DFT results

* CaScPd2 (space group Fm-3m): PBE net magnetization 0.00 μB per atom
* Cs2Li2Pt3Ga4 (space group P-3m1): PBE ΔEf -0.51 eV/atom
* O3-type sodium chromite, V_{O}[0], O-rich growth conditions: r2SCAN+U formation energy 5.80 eV
* orthorhombic NiPtBi2 (space group #51): r2SCAN net magnetization 0.00 μB per atom
* MgO: MgO with 2 B and 1 N added, and 1 Mg and 1 O removed, in charge state +1, structure 0b3aa1: our DFT code (PBEsol) total energy change from the initial state -5.52 eV
* trigonal Ba2Sc2Cu13 (space group #164): r2SCAN ΔEf -0.07 eV/atom
* hexagonal K2ThH6 (space group #189): r2SCAN ρ 3.71 g/cm³, decomposition energy (negative if stable) -6 meV atom⁻¹, crystal binding energy relative to isolated atoms 2.84 eV/atom
* 20 µm thick 2H-SiC layer with a doping concentration of 2 × 10¹⁵ cm⁻³: Band-to-band tunnelling model with HSE06 gap and PBE momentum matrix elements (remark: an upper limit) log10 tunneling leakage at breakdown -20 A/cm²
* hexagonal LiBaPt (space group #194): PBE ΔEf -0.57 eV/atom
* tetragonal Eu2O2Te (space group #139): r2SCAN net magnetization 2.44 μB per atom
* HfO2: monoclinic HfO2 with 1 N and 1 H added, structure 05db5f: our DFT code (PBEsol) total energy change from the initial state -1.22 eV
* cubic Cu3MgScSe4 (space group #215), V_{Se}[0]: r2SCAN ΔM_tot per vacancy 0.00 μ_B
* cation-first CdS/GaIn3As4 interface with GaIn3As4 under +0% strain: VASP (PBE) (remark: positive if it keeps its carrier in the second material) VBM offset 1.25 eV, conduction band offset (CBO) 0.0424 eV
* monoclinic MoS3Cl (space group #5): r2SCAN+D4 net magnetization 0.00 μB per atom
* orthorhombic Rb2PdPt2S4 (space group #69): r2SCAN+rVV10 cell volume per atom 24.4 Å³/atom
* cubic Ir2BeSi (space group #225): PBE net magnetization 0.00 μB per atom
* AlN: AlN with 1 Sc and 2 H added, and 1 Al removed, in charge state +2, structure aa36da: our DFT code (PBEsol) total energy change from the initial state -0.08 eV
* hexagonal Tb2ThAl6 (space group #191), H_{i}: r2SCAN (remark: 4f moments left out) binding energy for single-H insertion 0.23 eV, relaxation volume of one H interstitial 1.1 Å³, M_tot(host cell + one H atom) − M_tot(host cell) 0.00 μ_B
* CN/Si3Ge1Si1/CN slab at +2% strain and a sheet electron density of 2.0×10¹³ cm⁻²: VASP (PBE, rigid bands) Stark shift of the band gap -135 meV, CET 1.88 nm
* tetragonal lithium zinc germanate (Li2ZnGeO4) (space group #82), (110) slab: band alignment in G0W0 (on r2SCAN's bands) quasiparticle ionisation energy (IE) from G_0W_0 8.36 eV, EA (G0W0, most stable surface) 2.30 eV
* rhombohedral thallous oxide (Tl2O) (space group #166): HSE06+D3 calculated Eg^dir 1.05 eV, ρ 10.86 g/cm³, decomposition energy (negative if stable) -47 meV atom⁻¹ [measured: density 10.36 g/cm³ (rhombohedral)]
* Heusler UAu2In: r2SCAN ρ 14.13 g/cm³, decomposition energy (negative if stable) -49 meV atom⁻¹, crystal binding energy relative to isolated atoms 4.15 eV/atom, DOS(EF) 0.58 per eV per atom
* γ-gallium: r2SCAN cell volume per atom 18.2 Å³/atom [measured: volume 18.63 Å³/atom (220 K, diffraction)]
* Pt overlayer on Pd/Ir(111) held at 150 °C: RPBE energies in a Boltzmann average over cells with 0 to 3 CO CO surface coverage 0.25 ML